Simulation summary

With SevenNet-l3i5 (machine-learned potential), we obtain for CsCl-type CoSi (Pm-3m) (+1.6% uniaxial strain along [001]) an energy relative to the unstrained cell of -0.638 meV/atom and a uniaxial stress, positive in tension of -1.259 GPa. Calculations on MnCrB4 (P6/mmm, No. 191) with optB86b-vdW yield a net magnetic moment of 0.40 μB/atom. With DFT-PBEsol, we obtain for MgTiO3 (R32, No. 155) (R32 chemical order, 75% hetero-pairs) a volume of 10.2 Å³/atom. When MgTiO3 (R-3) is measured, the volume is 10.25 Å³/atom (diffraction). Calculations on SrY2Cl8 (P4/mmm, No. 123) with SevenNet-l3i5 (machine-learned potential) yield a lowest optical phonon at the zone centre (negative if imaginary) of -67.71 cm⁻¹.